Computed values

PbSe (P63mc); DFT-LDA; theoretical band gap: 0.0 eV; vs measured: PbSe (Fm-3m): band gap 0.27 eV (approximate)
IrGa (P63/mmc); DFT (r2SCAN); volume: 16 Å³/atom; vs measured: IrGa (Pm-3m): volume 13.55 Å³/atom (diffraction)
tetragonal La4MgZn (P4/mmm); PET-MAD-S 1.6 (machine-learned potential); volume: 31 Å³/atom
Ru2Pt3 (R-3m), +2.4% biaxial strain in the (0001) plane; DFT (PBEsol); volume: 15 Å³/atom
GeGaSbSe (P3m1); LDA (VWN); theoretical band gap: 0.4 eV
tetragonal GeP2Zn (P-4m2); HISS+SOC; theoretical smallest direct gap: 1.453 eV; vs measured: GeP2Zn (phase not stated): smallest direct gap 2.46 eV (120 K, thermoreflectance)
tetragonal HfMgN2 (I41/amd), +2.4% [100] uniaxial strain; PET-OMat-S (machine-learned potential); energy relative to the unstrained cell: 6.551 meV/atom; uniaxial stress, positive in tension: 7.508 GPa
α-Sn (Fd-3m), +6.75% [110]/[001] shear strain; DFT (PBEsol); lowest optical phonon at the zone centre (negative if imaginary): 180.7 cm⁻¹